First-principles data

LAK run on CsPt2S3 (space group #166) finished: ΔE_f = -0.9 eV atom⁻¹
RPBE run on ZnTiSn (space group P63/mmc) finished: electronic density of states near the Fermi level (within about 0.2 eV) = 0.721 states/eV per atom, spin polarisation of the electronic states near the Fermi level = 37.95 %, maximum atom-resolved spin moment = 0.849 Bohr magnetons
r2SCAN meta-GGA run on MoVTi2Se8 (space group #10) finished: net magnetization = 0.2 Bohr magnetons per atom
PBE+D3 run on B1 KBr finished: m_h* (harmonic average over directions) = 1.429 m_e
PET-OMat-S (machine-learned potential) run on Ta2VTiSi4 (space group #25), +6.75% shear strain between [010] and [001] finished: elastic strain energy = 22.73 meV/atom, shearing stress = 7.182 GPa
GGA-PBE run on SrHfO3 (space group Pm-3m), on the lattice of SrTiO3 finished: mean distance to the closest neighbouring atom = 2.134 angstrom, avg. NN distance at the Hf site (6 neighbors) = 1.971 angstrom
PET-MAD-S 1.6 (machine-learned potential) run on beta-NaS, -3% biaxial strain in the (11-20) plane finished: elastic strain energy = 7.041 meV/atom, average in-plane stress (σ_xx + σ_yy)/2 (tensile > 0) = -1.811 GPa
DFT-LDA run on SrPbTi2O6 (space group Pmm2), +3% shear strain between [001] and [100] (remark: doubtful) finished: m_h* (harmonic average over directions) = 1.006 m_e
SevenNet-l3i5 (machine-learned potential) run on Mn3FeNi12 (space group #123) finished: Voigt–Reuss–Hill shear modulus = 72.13 GPa, VRH Young's modulus = 191.2 GPa, elastic tensor component C11 = 236.0 GPa, elastic tensor component C12 = 153.5 GPa, elastic tensor component C13 = 154.7 GPa, elastic tensor component C33 = 244.0 GPa
TPSS run on Hg2Bi (space group #227) (remark: doubtful: it includes the strain energy of another functional's geometry) finished: ΔE_f = 0.1 eV atom⁻¹
GGA-PBEsol run on Ta2Co (space group #140) finished: ρ_0λ along c = 12.35 10⁻¹⁶ Ω m²
r2SCAN meta-GGA run on ZrNb5N6 (space group Cmmm), at 9 GPa finished: computed bandgap = 0.0 eV
PET-OMat-S (machine-learned potential) run on ZnSiP2 (space group #156) finished: ΔE_f = -0.2 eV atom⁻¹ [observed: ZnSiP2 (I-42d): formation enthalpy -123.9 kJ/mol]
r2SCAN meta-GGA run on Cs2SiF6 (space group Fm-3m) finished: mean atomic volume = 19 Å^3/atom [observed: volume 19.52 Å³/atom (diffraction)]
r2SCAN meta-GGA run on BaSrFeBiO6 (space group #216) (remark: not the ground state) finished: maximum atom-resolved spin moment = 2.657 Bohr magnetons
GGA-PBEsol run on Y2CoO4 (space group #139), at 4 GPa finished: electronic density of states near the Fermi level (within about 0.2 eV) = 0.367 states/eV per atom, spin polarisation of the electronic states near the Fermi level = -62.28 %, maximum atom-resolved spin moment = 1.496 Bohr magnetons